Task: estimate the rev-vdW-DF2 result for monoclinic W3MoSe6Te2 (Pm).
Answer: length of lattice vector a 5.809 Å, length of lattice vector b 3.360 Å, lattice parameter c 13.46 Å, density ρ 8.703 g cm⁻³, ⟨d_NN⟩ 2.576 Å and β (conventional cell) 90.02 degrees

Task: estimate the PET-OMAD-S (machine-learned potential) result for trigonal YScAlN3 (P3m1) (-1.2% uniaxial deformation along [1-100]).
Answer: lowest ω_opt(Γ) (< 0 if imaginary) 139.8 cm-1

Task: estimate the PET-OMat-S (machine-learned potential) result for an isolated sheet of Bi2SeTe2.
Answer: ΔE_f -0.26 eV per atom

In the lab, Al2O3 (R-3c) at ambient pressure shows a volume of 8.48 Å³/atom (diffraction).
Q: What does PET-OMat-S (machine-learned potential) give for α-Al2O3 (R-3c) (at 6 GPa)?
A: The volume per atom is 8.5 Å³/atom.

Task: estimate the PBE result for an isolated sheet of GeBi2Te4 (remark: without LO-TO splitting).
Answer: maximum zone-center phonon frequency (no LO-TO splitting) 176 cm-1

Q: What does BLYP+D3 give for InAlO3 (R3c) (+1% biaxial strain in the (11-20) plane)?
A: The computed direct band gap is 2.504 eV.

Q: What does rSCAN give for rhombohedral KYS2 (R-3m)?
A: The m_h* (harmonic average over directions) is 0.596 m0.

Q: What does r²SCAN give for tetragonal RbLiMgF4 (P4/mmm) (4 GPa)?
A: The conduction-band effective mass is 0.58 m0.

Experiment gives FeAs (Pnma) a volume of 13.81 Å³/atom (diffraction).
Q: What does optB88-vdW give for cubic FeAs (F-43m)?
A: The volume per atom is 18.1 Å³/atom.

Task: estimate the PET-OMAD-S+D3(BJ) (machine-learned potential) result for trigonal InGaSe2 (P-3m1).
Answer: C44 11.90 GPa and ν_H 0.281

Q: What does PBE give for tetragonal GeO2 (+0.8% (001) biaxial strain)?
A: The strain-induced change in total energy is 0.951 meV/atom and the average in-plane normal stress (+ tensile, − compressive) is 2.338 GPa.

Task: estimate the r²SCAN result for tetragonal Nb2MoRu9 (P4/mmm).
Answer: volume per atom 14.4 Å³/atom

Q: What does PBE give for rhombohedral CaCdF4 (R-3m) (with the lattice vectors of PbCdF4)?
A: The static dielectric constant is 18.9.

Q: What does PBEsol give for orthorhombic VAsH (Cmmm) (remark: not the ground state)?
A: The density ρ is 5.908 g cm⁻³, the ⟨d_NN⟩ is 1.963 Å, the length of lattice vector a is 5.192 Å, the length of lattice vector b is 8.873 Å, the lattice parameter c is 3.097 Å and the average H-site bond length (3 nearest neighbors) is 1.745 Å.

Task: estimate the MACE-MPA-0 (machine-learned potential) result for NaLaTi2S6 (Amm2).
Answer: lowest ω_opt(Γ) (< 0 if imaginary) -57.35 cm-1

Task: estimate the PET-OMAD-S (machine-learned potential) result for tetragonal Ba2ZrTiO6 (P4/mmm) (-0.5% (110) biaxial strain).
Answer: volume per atom 13.5 Å³/atom